DFT results

zinc-blende cadmium telluride, (001)-plane biaxial strain: +3.6% by PW91 -> conduction-band effective mass 0.05 m0; vs observed: unstrained CdTe (F-43m): electron mass 0.11 m_e (density-of-states)
WC-type NbN (space group P-6m2), +1% biaxial strain in the (11-20) plane by PET-OMAD-S (machine-learned potential) (remark: without LO-TO splitting) -> highest optical phonon frequency at Γ 520 cm⁻¹
3C-silicon carbide (space group #216) by MS2 -> mean atomic volume 10.4 Å^3/atom; vs observed: volume 10.35 Å³/atom (diffraction)
InAl3P4 (space group #160) by rSCAN -> conduction-band effective mass 0.34 m0
HfSiC2 (space group P3m1), at 2 GPa by PBEsol -> mean atomic volume 12.8 Å^3/atom
In2Cu (space group #164) by SCAN (remark: doubtful) -> average band velocity magnitude at EF 10.99 10⁵ m/s
Pb2HgTe3 (space group #164) by WC (remark: without LO-TO splitting) -> highest optical phonon frequency at Γ 118 cm⁻¹
B2 cesium bromide by PET-OMAD-S (machine-learned potential) (remark: without LO-TO splitting) -> highest optical phonon frequency at Γ 67 cm⁻¹; vs observed: highest zone-centre phonon 76.39 cm⁻¹ (measured phonon dispersion)
half-Heusler TiCoAs by WC (remark: doubtful) -> hole effective mass (harmonic mean over directions) 1.339 m0
copper dialuminide (CuAl2) (space group #164) by EAM (force field) (remark: doubtful: it relaxed to a cell whose proportions differ from the given one's by over 8%) -> mean atomic volume 15.2 Å^3/atom; vs observed: CuAl2 (I4/mcm): volume 14.96 Å³/atom (diffraction)
NbW (space group #221) by LAK -> mean atomic volume 17.5 Å^3/atom
hcp Sc (space group P63/mmc) by PBEsol -> mean atomic volume 23.6 Å^3/atom; vs observed: volume 24.81 Å³/atom (diffraction)